DFT results

Ti3Ru2Cu (P4/mmm) | PET-MAD-S 1.6 (machine-learned potential) (remark: without LO-TO splitting) | ω_max(Γ) 280 cm⁻¹
Sn2SiGe2 (R3m), at 2 GPa | r2SCAN+SOC | average DOS within approximately ±0.2 eV of the Fermi level 0.084 states/eV per atom
MgBeGe2P4 (I-4), -1% biaxial strain in the (110) plane | PBEsol | lowest zone-center optical phonon frequency (negative if imaginary) 105.8 cm⁻¹
SrMnF6 (R-3m) | r²SCAN | lowest zone-center optical phonon frequency (negative if imaginary) -44.13 cm⁻¹
Sr3AsBi (Pmmn) | HSE06 | lattice constant a 4.830 angstrom | cell length b 7.708 angstrom | cell parameter along the c axis 9.799 angstrom | crystal density 4.978 g/cc | nearest-neighbor distance averaged over all atoms 3.191 angstrom
MgCrO4 (P21/c) | PBEsol | Hill-averaged shear modulus GH 5.03 GPa | Young's modulus (Voigt–Reuss–Hill average) 12.66 GPa | Hill-averaged Poisson ratio 0.258 | longitudinal wave velocity of the polycrystalline aggregate 3.099 km s⁻¹ | transverse wave speed cT in a polycrystalline solid 1.769 km s⁻¹
Al2O3 (Cmc21), +1% isotropic strain within the (001) plane | r²SCAN | V/N 13.3 A^3/atom [observed: unstrained Al2O3 (R-3c): volume = 8.50 Å³/atom (diffraction)]
Pb2SnZnTe4 (Pm) | r²SCAN | hole conductivity effective mass (directional harmonic mean) 0.540 m_e
SnGe2C (R3m), (0001)-plane biaxial strain: +2%, cell clamped out of plane | PBEsol | average DOS within approximately ±0.2 eV of the Fermi level 0.074 states/eV per atom | strain energy 10.16 meV atom⁻¹ | mean in-plane stress σ∥ (positive = tensile) 4.048 GPa
NaLa2TaS3O3 (Pc) | BEEF-vdW (remark: doubtful: it includes the strain energy of another functional's geometry) | enthalpy of mixing ΔH_mix from the P21/c end members NaLa2TaO6 and NaLa2TaS6 29.67 meV atom⁻¹
Sc4C3 (I-43d) | r²SCAN | V/N 13.3 A^3/atom
LiNbOsPb (F-43m) | LDA | V/N 15.8 A^3/atom